DFT results

crystal  space group  case  observed  method  remark  result
TiPtSi2  -  (010) thin film, ca. 9 Å thick, in the ordered crystal's own setting, outermost Si sites occupied by Al  -  r2SCAN meta-GGA  -  density of states within about 0.2 eV of the Fermi energy 0.543 states/eV per atom
BaCd2CSe  P3m1, no. 156  neutral antisite Se on the Cd sublattice (Se_Cd) (7-fold site), 30-atom supercell, -1% in-plane biaxial strain, (0001)-oriented in the ordered crystal's frame  -  DFT (PBE)  -  M_tot per cell 2 μ_B; maximum atom-resolved spin moment 0.543 μ_B
ZrHfTi2O8  P2, no. 3  -  -  HSE06 hybrid DFT  -  theoretical VBM–CBM gap 4.3 eV
B2AsSb (11-20)  P3m1, no. 156  thickness t = 5.3 Å  -  LAK  -  ionization potential 5.4 eV
Zn2CdSb2P4  P-42m, no. 111  Cu-for-Cd substitution (Cu_Cd), 1 of 4 replaced  -  DFT (PBE)  -  ΔE_sub 0.6 eV
CoNiSi4  C2/m, no. 12  -  -  WC  -  theoretical VBM–CBM gap 0.0 eV
Sn2SiGe3 (010)  Cm, no. 8  6.4 Å slab, dangling bonds saturated with H  -  DFT (PBE)  -  ionization potential 4.7 eV
marcasite-type FeSe2  Pnnm, no. 58  -  formation enthalpy -108.7 kJ/mol (powder, 298.15 K, assessed thermochemical data)  DFT (PBEsol)  doubtful: it includes the strain energy of another functional's geometry  E_f -0.5 eV atom⁻¹
AlGa3P4  P-43m, no. 215  neutral antisite Al on the P sublattice (Al_P), 32 atoms per supercell  -  DFT (PBE)  doubtful: the moment doesn't fit the electron count, so bands are partly filled on this k-mesh  M_tot per cell 0.883 μ_B; maximum atom-resolved spin moment 0.088 μ_B
Nb2WMo3  Cmm2  (010) surface, 6.8 Å film  -  DFT (PBE)  doubtful: it includes the strain energy of another functional's geometry  surface energy σ 2.7 J m⁻²
AgIn (100)  C2/m, no. 12  thickness t = 12.0 Å  -  DFT (PBE)  -  work function Φ 4.1 eV
SrMn2As2  P-3m1, no. 164  neutral antisite As on the Mn sublattice (As_Mn), 30-atom supercell, -1.6% in-plane biaxial strain, (0001)-oriented in the ordered crystal's frame  -  DFT (PBE)  -  average displacement of first-nearest-neighbor atoms away from the defect site 0.082 Å; maximum host-atom displacement 0.441 Å
YAl3P3N  Cm  -  -  DFT (PBE)  -  density 2.892 g/cm^3; average distance from each atom to its closest neighbor 2.187 Å; lattice constant a 13.45 Å; b-axis lattice constant 3.948 Å; lattice parameter c 6.721 Å; β (conventional cell) 117.0 deg
β-Sn3N4 (0001)  P6_3/m, no. 176  thickness t = 3.4 Å  Sn3N4 (Fd-3m): ionisation energy 5.9 eV (film)  DFT (PBE)  -  ionization potential 5.9 eV
Ti3TaAl8  Imm2  neutral Ti vacancy (site 3 of 3), 24-atom cell, from the pure elements  -  MS2  doubtful: it includes the strain energy of another functional's geometry  defect formation enthalpy ΔH_f 2.0 eV
BaPbTi2O6  Pmm2, no. 25  -  -  SCAN  doubtful: it relaxed to a cell whose proportions differ from the given one's by over 8%  atomic volume 13 A^3/atom
InGa4Al3Sb6As2  Pm, no. 6  -  -  PET-OMat-S (machine-learned potential)  -  atomic volume 29 A^3/atom
BeBr2  Ibam  neutral Be vacancy, 30-atom cell, Br-rich  -  r2SCAN meta-GGA  doubtful: it includes the strain energy of another functional's geometry  defect formation enthalpy ΔH_f 1.0 eV
NaLiNb2O6  R3, no. 146  Mg-for-Li substitution (Mg_Li), 1 of 4 replaced  -  LAK  doubtful  M_tot per cell 0.407 μ_B; maximum atom-resolved spin moment 0.134 μ_B
Li2TaNbO6  R3, no. 146  -  -  r2SCAN meta-GGA  -  lattice constant a 5.136 Å; lattice parameter c 13.84 Å
antifluorite Li2O (111)  -  thickness t = 7.9 Å  -  PBE+D3(BJ)  -  surface energy σ 1.0 J m⁻²
marcasite FeTe2 (010)  -  thickness t = 9.4 Å  -  SevenNet-0 (machine-learned potential)  -  surface energy σ 0.6 J m⁻²
CuAsN2  I-42d, no. 122  -  -  DFT-LDA  -  lattice constant a 4.513 Å; lattice parameter c 8.497 Å
Si4C2SnGe  Pm, no. 6  -  -  GFN1-xTB (tight binding)  -  bulk elastic modulus 101 GPa